Calculated properties

WTi2VO8 (Cmm2) by r²SCAN+rVV10 => magnetic moment per atom 0.3 μB per atom
β-GaSe by PBE+D4 => volume 24 A^3/atom; vs experiment: volume = 24.13 Å³/atom (diffraction)
HfNbSi2C4 (P3m1), +1.5% uniaxial deformation along [0001], cell otherwise fixed by DFT (PBEsol) => near-Fermi-level density of states (DOS, window half-width ≈ 0.4 eV) 0.269 states/eV per atom, energy relative to the unstrained structure 2.219 meV atom⁻¹, stress along the uniaxial loading direction (positive for tension) 4.497 GPa
Rb3Ca2Cl7 (I4/mmm), (110) in-plane biaxial strain of -2% by DFT (PBEsol) => volume 31 A^3/atom
HfTa3Si4 (Pm) by PET-MAD-S 1.6 (machine-learned potential) => Voigt–Reuss–Hill shear modulus 111.2 GPa, Young's modulus E in the Hill approximation 279.0 GPa
PbCdH4 (P4/mmm), at 2 GPa by DFT (PBE) => ΔV/V_0 -3.663 %
Mg3ZnO4 (P4/mmm), P = 2.5 GPa by DFT (PBEsol) (remark: without LO-TO splitting) => highest phonon wavenumber at q = 0 (without LO–TO splitting) 610 cm⁻¹
2H-CuInO2 by PET-MAD-S 1.6 (machine-learned potential) => compression modulus 134 GPa
SnGeSi4 (Cm) by LAK (remark: doubtful: it includes the strain energy of another functional's geometry) => ΔH_f 0.2 eV per atom
TiWN2 (R-3m) by WC => near-Fermi-level density of states (DOS, window half-width ≈ 0.2 eV) 0.517 states/eV per atom, average band velocity magnitude at E_F 6.089 10⁵ m/s
Bi8Se9 (R-3m) by rVV10 => volume 31 A^3/atom
YAuO3 (R32), on the lattice of YInO3 by AM05 => near-Fermi-level density of states (DOS, window half-width ≈ 0.2 eV) 0.925 states/eV per atom
SrGa2 (P6/mmm) by PET-MAD-S 1.6 (machine-learned potential) => ΔH_f -0.6 eV per atom
Mg3PH3 (Pm-3m) by WC => calculated smallest valence-to-conduction band gap at the same k-point 2.512 eV
In2ClBr (R-3m) by DFT (PBEsol) => Voigt–Reuss–Hill shear modulus 5.63 GPa, Young's modulus E in the Hill approximation 15.56 GPa, second-order elastic constant C11 30.52 GPa, second-order elastic constant C12 15.87 GPa, second-order elastic constant C13 20.57 GPa
CoNiSi4 (P4/mmm), +2% (001) biaxial strain, out-of-plane dimension fixed by DFT (PBEsol) (remark: without LO-TO splitting) => highest phonon wavenumber at q = 0 (without LO–TO splitting) 411 cm⁻¹